DFT results

| formula | symmetry | theory | remark | result | observed |
|---|---|---|---|---|---|
| tetragonal Mn2B | I4/mcm | vdW-DF2 | - | volume 9.3 Å³ per atom | volume = 9.29 Å³/atom (diffraction) |
| 2H-tungsten diselenide | - | RPBE | it relaxed far from the starting structure | energy of formation -0.50 eV per atom | formation enthalpy = -185.5 kJ/mol (powder, 298.15 K, fluorine combustion calorimetry) |